Crystal, Symmetry, System, Functional, Cell volume per atom [A^3/atom], experiment
Ga5N2As3, R3m, -, SOGGA, 17.7, -
BiIn4Sb2Se, I-42m, ε_biax = +2% in the (100) plane, PET-OMAD-S (machine-learned potential), 35.2, -
TaGe2, P6222, at 5 GPa, PBEsol, 15.4, TaGe2 (P6222) at ambient pressure: volume 15.79 Å³/atom (diffraction)
CdRbSbCl6, P312, -, r2SCAN+SOC, 33.1, -
PtLaBN, P4/nmm, -, r2SCAN+rVV10, 14.3, -
Na2K2GeO4, C2/m, -, rVV10, 15.1, -
PtCo3N, Pm-3m, ε_biax = -1% in the (001) plane, r²SCAN, 10.8, -
K2NiF4-type Ca2SiO4, I4/mmm, +2% biaxial strain in the (100) plane, SOGGA, 10.8, "unstrained Ca2SiO4 (P21/c): volume 14.02 Å³/atom (298 K, diffraction)"
Pt2Nb3Ta3, Pmm2, -, MACE-MPA-0 (machine-learned potential), 17.3, -
Ag4CaSb2, R-3m, -, MS-PBEl, 22.3, -
Sn5Ge4Si, Imm2, -, r²SCAN, 28.4, -
Mg2C, Fm-3m, -, vdW-DF3-opt1, 13.2, -
Hg2Ag3, C2/m, -, SOGGA, 18.0, -
La3ScS6, P3m1, -, r²SCAN, 25.2, -
LuFrTe2, P63/mmc, -, r²SCAN, 39.2, -
ScAsS2, C2/c, -, r²SCAN, 22.1, -
CdGeN2, I-42d, -, MACE-MPA-0+D3(BJ) (machine-learned potential), 13.2, -
Ba2Mg3Ge, R-3m, -, HISS, 30.2, -
AlB2, P6/mmm, uniaxial strain ε = +1.2% along [11-20], SCAN, 8.6, -
Al2CuTi3, P3m1, -, r2SCAN+SOC, 15.9, -
Y6AlGaSe4, C2/m, -, PBEsol, 23.8, -
Zr2PS2, C2/m, -, LDA, 19.5, -
SnAg3Ba, Fmm2, -, HSE06, 26.7, -
AlZn3Cu4, I4/mmm, -, HSE06, 13.0, -
Al3BAs3Sb, P3m1, -, OFR2, 22.0, -
Al2Mg6N, Fm-3m, -, WC, 18.1, -
Mo2WO8, P-3m1, -, r2SCAN+rVV10, 15.1, -
Ni2GeO4, Fd-3m, +1% biaxial strain in the (001) plane, PET-OMat-S (machine-learned potential), 10.4, -
In3P2As, P-3m1, uniaxial strain ε = -1% along [0001], optB88-vdW, 22.2, -
TaHf5, P-62m, -, r²SCAN, 21.6, -
SnInSb, F-43m, -, revTPSS, 30.0, -
Zn6S5O, Pm, -, r²SCAN, 18.1, -